DFT results

When NiGeS in Pca21 is calculated with Boltzmann equation in r²SCAN+rVV10, the off-diagonal fraction κ_OD/κ_L at 300 K (BTE, r2SCAN) is 1.00 %, the ratio of largest to smallest principal lattice thermal conductivity at 300 K from the phonon Boltzmann equation at the r²SCAN level is 1.17, the lowest principal lattice thermal conductivity at 300 K from the phonon Boltzmann equation with r2SCAN force constants is 16.26 W/mK, the r2SCAN BTE mode-averaged phonon linewidth normalized by frequency at 300 K is 0.40 % and the direction-averaged lattice contribution to the thermal conductivity at 300 K from Boltzmann transport theory at the r2SCAN level is 17.39 W/mK. When Al3InAs4 in Pmn21 is calculated with Boltzmann equation in r²SCAN+rVV10, the off-diagonal fraction κ_OD/κ_L at 300 K (BTE, r2SCAN) is 0.51 %, the ratio of largest to smallest principal lattice thermal conductivity at 300 K from the phonon Boltzmann equation at the r²SCAN level is 1.18, the lowest principal lattice thermal conductivity at 300 K from the phonon Boltzmann equation with r2SCAN force constants is 21.61 W/mK, the r2SCAN BTE mode-averaged phonon linewidth normalized by frequency at 300 K is 0.36 % and the direction-averaged lattice thermal conductivity κ_L at 300 K from dispersion-corrected r2SCAN is 23.8 W/mK. When VW6O12 in R-3 is calculated with Boltzmann equation in r²SCAN, the off-diagonal fraction κ_OD/κ_L at 300 K (BTE, r2SCAN) is 2.36 % and the r2SCAN BTE mode-averaged phonon linewidth normalized by frequency at 300 K is 1.04 %. When Bi2OS2 in P4/nmm is calculated with Boltzmann equation in r²SCAN+rVV10, the off-diagonal fraction κ_OD/κ_L at 300 K (BTE, r2SCAN) is 8.87 %, the ratio of largest to smallest principal lattice thermal conductivity at 300 K from the phonon Boltzmann equation at the r²SCAN level is 4.16, the lattice thermal conductivity along the least conductive direction at 300 K (dispersion-corrected r2SCAN) is 0.94 W/mK, the mean relative phonon linewidth at 300 K (dispersion-corrected r2SCAN) is 5.0 % and the direction-averaged lattice contribution to the thermal conductivity at 300 K from Boltzmann transport theory at the r2SCAN level is 2.91 W/mK. We ran Boltzmann equation in r²SCAN+rVV10 on SnTiRu2 in P63/mmc and found that its off-diagonal fraction κ_OD/κ_L at 300 K (BTE, r2SCAN) is 5.42 % and its r2SCAN BTE mode-averaged phonon linewidth normalized by frequency at 300 K is 3.03 %. We ran Boltzmann equation in r²SCAN on sillimanite (Al2SiO5) and found that its off-diagonal fraction κ_OD/κ_L at 300 K (BTE, r2SCAN) is 4.18 %, its ratio of largest to smallest principal lattice thermal conductivity at 300 K from the phonon Boltzmann equation at the r²SCAN level is 2.18, its lowest principal lattice thermal conductivity at 300 K from the phonon Boltzmann equation with r2SCAN force constants is 13.64 W/mK, its mean fractional phonon linewidth ⟨Γ/ω⟩ at T = 300 K from r²SCAN is 0.8 % and its direction-averaged lattice contribution to the thermal conductivity at 300 K from Boltzmann transport theory at the r2SCAN level is 19.23 W/mK. Measurements on Al2SiO5 (Pnma) find a thermal conductivity of 9.1 W/(m K) (sillimanite, 293 K). We ran Boltzmann equation in r²SCAN on Cu2TlSbS4 in C222 and found that its off-diagonal fraction κ_OD/κ_L at 300 K (BTE, r2SCAN) is 25.91 % and its r2SCAN BTE mode-averaged phonon linewidth normalized by frequency at 300 K is 4.53 %. When alpha-SnTe is calculated with Boltzmann equation in r²SCAN, the off-diagonal fraction κ_OD/κ_L at 300 K (BTE, r2SCAN) is 3.58 %, the ratio of largest to smallest principal lattice thermal conductivity at 300 K from the phonon Boltzmann equation at the r²SCAN level is 1.21, the lowest principal lattice thermal conductivity at 300 K from the phonon Boltzmann equation with r2SCAN force constants is 1.61 W/mK, the r2SCAN BTE mode-averaged phonon linewidth normalized by frequency at 300 K is 3.54 % and the mean phonon thermal conductivity at 300 K calculated with the r2SCAN functional is 1.83 W/mK. Experiment gives SnTe (Fm-3m) a thermal conductivity of 9.1 W/(m K) (300 K). We ran Boltzmann equation in r²SCAN on LiNa2K5Si8 in P212121 and found that its off-diagonal fraction κ_OD/κ_L at 300 K (BTE, r2SCAN) is 58.00 %, its ratio of largest to smallest principal lattice thermal conductivity at 300 K from the phonon Boltzmann equation at the r²SCAN level is 1.14, its lowest principal lattice thermal conductivity at 300 K from the phonon Boltzmann equation with r2SCAN force constants is 0.47 W/mK, its r2SCAN BTE mode-averaged phonon linewidth normalized by frequency at 300 K is 5.20 % and its mean phonon thermal conductivity at 300 K calculated with the r2SCAN functional is 0.50 W/mK. We ran Boltzmann equation in r²SCAN on Cd4Se3S in P63mc and found that its off-diagonal fraction κ_OD/κ_L at 300 K (BTE, r2SCAN) is 2.81 %, its ratio of largest to smallest principal lattice thermal conductivity at 300 K from the phonon Boltzmann equation at the r²SCAN level is 1.10, its lowest principal lattice thermal conductivity at 300 K from the phonon Boltzmann equation with r2SCAN force constants is 6.71 W/mK, its mean fractional phonon linewidth ⟨Γ/ω⟩ at T = 300 K from r²SCAN is 2.7 % and its direction-averaged lattice contribution to the thermal conductivity at 300 K from Boltzmann transport theory at the r2SCAN level is 6.95 W/mK. When Si2TeS3 in P21 is calculated with Boltzmann equation in r²SCAN+rVV10, the off-diagonal fraction κ_OD/κ_L at 300 K (BTE, r2SCAN) is 2.17 %, the ratio of largest to smallest principal lattice thermal conductivity at 300 K from the phonon Boltzmann equation at the r²SCAN level is 6.61, the lowest principal lattice thermal conductivity at 300 K from the phonon Boltzmann equation with r2SCAN force constants is 0.76 W/mK, the r2SCAN BTE mode-averaged phonon linewidth normalized by frequency at 300 K is 0.91 % and the direction-averaged lattice thermal conductivity κ_L at 300 K from dispersion-corrected r2SCAN is 2.7 W/mK. When Cs4ZnGa2SnTe8 in P2 is calculated with Boltzmann equation in r²SCAN, the off-diagonal fraction κ_OD/κ_L at 300 K (BTE, r2SCAN) is 30.89 %, the ratio of largest to smallest principal lattice thermal conductivity at 300 K from the phonon Boltzmann equation at the r²SCAN level is 3.13, the lowest principal lattice thermal conductivity at 300 K from the phonon Boltzmann equation with r2SCAN force constants is 0.20 W/mK, the r2SCAN BTE mode-averaged phonon linewidth normalized by frequency at 300 K is 6.15 % and the mean phonon thermal conductivity at 300 K calculated with the r2SCAN functional is 0.35 W/mK. We ran Boltzmann equation in r²SCAN on NbTaNa2O4 in Pmma and found that its off-diagonal fraction κ_OD/κ_L at 300 K (BTE, r2SCAN) is 1.00 %, its κ_L,max/κ_L,min (r2SCAN, 300 K) is 6.4, its κ_lat along the lowest-conductivity axis (T = 300 K, r²SCAN) is 6.51 W/mK, its mean fractional phonon linewidth ⟨Γ/ω⟩ at T = 300 K from r²SCAN is 0.9 % and its direction-averaged lattice contribution to the thermal conductivity at 300 K from Boltzmann transport theory at the r2SCAN level is 25.26 W/mK. We ran Boltzmann equation in r²SCAN on ScSmO3 in Pnma and found that its off-diagonal fraction κ_OD/κ_L at 300 K (BTE, r2SCAN) is 9.00 %, its ratio of largest to smallest principal lattice thermal conductivity at 300 K from the phonon Boltzmann equation at the r²SCAN level is 1.19, its lowest principal lattice thermal conductivity at 300 K from the phonon Boltzmann equation with r2SCAN force constants is 4.21 W/mK, its r2SCAN BTE mode-averaged phonon linewidth normalized by frequency at 300 K is 2.60 % and its direction-averaged lattice contribution to the thermal conductivity at 300 K from Boltzmann transport theory at the r2SCAN level is 4.58 W/mK. When PtSe in P42/mmc is calculated with Boltzmann equation in r²SCAN, the off-diagonal fraction κ_OD/κ_L at 300 K (BTE, r2SCAN) is 0.20 %, the ratio of largest to smallest principal lattice thermal conductivity at 300 K from the phonon Boltzmann equation at the r²SCAN level is 1.15, the lowest principal lattice thermal conductivity at 300 K from the phonon Boltzmann equation with r2SCAN force constants is 34.49 W/mK, the mean fractional phonon linewidth ⟨Γ/ω⟩ at T = 300 K from r²SCAN is 0.3 % and the direction-averaged lattice contribution to the thermal conductivity at 300 K from Boltzmann transport theory at the r2SCAN level is 37.91 W/mK. When CdCu2GeTeS3 in Cm is calculated with Boltzmann equation in r²SCAN, the off-diagonal fraction κ_OD/κ_L at 300 K (BTE, r2SCAN) is 2.54 %, the ratio of largest to smallest principal lattice thermal conductivity at 300 K from the phonon Boltzmann equation at the r²SCAN level is 1.23, the lowest principal lattice thermal conductivity at 300 K from the phonon Boltzmann equation with r2SCAN force constants is 3.21 W/mK, the r2SCAN BTE mode-averaged phonon linewidth normalized by frequency at 300 K is 2.82 % and the mean phonon thermal conductivity at 300 K calculated with the r2SCAN functional is 3.59 W/mK. When pyrite FeS2 in Pa-3 is calculated with Boltzmann equation in r²SCAN, the off-diagonal fraction κ_OD/κ_L at 300 K (BTE, r2SCAN) is 1.00 %, the ratio of largest to smallest principal lattice thermal conductivity at 300 K from the phonon Boltzmann equation at the r²SCAN level is 1.00, the lowest principal lattice thermal conductivity at 300 K from the phonon Boltzmann equation with r2SCAN force constants is 42.59 W/mK, the r2SCAN BTE mode-averaged phonon linewidth normalized by frequency at 300 K is 0.20 % and the mean phonon thermal conductivity at 300 K calculated with the r2SCAN functional is 42.59 W/mK. Experiment gives it a thermal conductivity of 40 W/(m K) (polycrystal, 300 K). We ran Boltzmann equation in r²SCAN on FeSi2 in Cmce and found that its off-diagonal fraction κ_OD/κ_L at 300 K (BTE, r2SCAN) is 2.73 %, its ratio of largest to smallest principal lattice thermal conductivity at 300 K from the phonon Boltzmann equation at the r²SCAN level is 1.02, its lowest principal lattice thermal conductivity at 300 K from the phonon Boltzmann equation with r2SCAN force constants is 26.59 W/mK, its r2SCAN BTE mode-averaged phonon linewidth normalized by frequency at 300 K is 0.32 % and its mean phonon thermal conductivity at 300 K calculated with the r2SCAN functional is 26.91 W/mK. In experiments on it, the thermal conductivity is 12 W/(m K) (ceramic, 293 K). When Cu2GaBS4 in I-4 is calculated with Boltzmann equation in r²SCAN, the off-diagonal fraction κ_OD/κ_L at 300 K (BTE, r2SCAN) is 1.73 %, the ratio of largest to smallest principal lattice thermal conductivity at 300 K from the phonon Boltzmann equation at the r²SCAN level is 1.06, the lowest principal lattice thermal conductivity at 300 K from the phonon Boltzmann equation with r2SCAN force constants is 6.73 W/mK, the mean fractional phonon linewidth ⟨Γ/ω⟩ at T = 300 K from r²SCAN is 1.9 % and the mean phonon thermal conductivity at 300 K calculated with the r2SCAN functional is 6.87 W/mK. When Cd4MgSe5 in I-4 is calculated with Boltzmann equation in r²SCAN+rVV10, the off-diagonal fraction κ_OD/κ_L at 300 K (BTE, r2SCAN) is 2.55 %, the ratio of largest to smallest principal lattice thermal conductivity at 300 K from the phonon Boltzmann equation at the r²SCAN level is 1.19, the lowest principal lattice thermal conductivity at 300 K from the phonon Boltzmann equation with r2SCAN force constants is 3.78 W/mK, the r2SCAN BTE mode-averaged phonon linewidth normalized by frequency at 300 K is 2.10 % and the direction-averaged lattice contribution to the thermal conductivity at 300 K from Boltzmann transport theory at the r2SCAN level is 4.26 W/mK. We ran Boltzmann equation in r²SCAN on HgZnSe2 in I-42d and found that its off-diagonal fraction κ_OD/κ_L at 300 K (BTE, r2SCAN) is 11.00 %, its ratio of largest to smallest principal lattice thermal conductivity at 300 K from the phonon Boltzmann equation at the r²SCAN level is 1.17, its lowest principal lattice thermal conductivity at 300 K from the phonon Boltzmann equation with r2SCAN force constants is 0.99 W/mK, its r2SCAN BTE mode-averaged phonon linewidth normalized by frequency at 300 K is 4.70 % and its direction-averaged lattice contribution to the thermal conductivity at 300 K from Boltzmann transport theory at the r2SCAN level is 1.04 W/mK. When ZnCd2HgSb4 in I212121 is calculated with Boltzmann equation in r²SCAN, the off-diagonal fraction κ_OD/κ_L at 300 K (BTE, r2SCAN) is 5.71 %, the ratio of largest to smallest principal lattice thermal conductivity at 300 K from the phonon Boltzmann equation at the r²SCAN level is 1.29, the lowest principal lattice thermal conductivity at 300 K from the phonon Boltzmann equation with r2SCAN force constants is 1.15 W/mK, the r2SCAN BTE mode-averaged phonon linewidth normalized by frequency at 300 K is 1.73 % and the direction-averaged lattice contribution to the thermal conductivity at 300 K from Boltzmann transport theory at the r2SCAN level is 1.32 W/mK. When 9R perovskite BaSiO3 is calculated with Boltzmann equation in r²SCAN, the off-diagonal fraction κ_OD/κ_L at 300 K (BTE, r2SCAN) is 15.28 %, the ratio of largest to smallest principal lattice thermal conductivity at 300 K from the phonon Boltzmann equation at the r²SCAN level is 1.74, the κ_lat along the lowest-conductivity axis (T = 300 K, r²SCAN) is 3.30 W/mK, the r2SCAN BTE mode-averaged phonon linewidth normalized by frequency at 300 K is 5.42 % and the direction-averaged lattice contribution to the thermal conductivity at 300 K from Boltzmann transport theory at the r2SCAN level is 4.16 W/mK. We ran Boltzmann equation in r²SCAN on Ru2CaO6 in P-31m and found that its off-diagonal fraction κ_OD/κ_L at 300 K (BTE, r2SCAN) is 2.72 % and its r2SCAN BTE mode-averaged phonon linewidth normalized by frequency at 300 K is 1.24 %.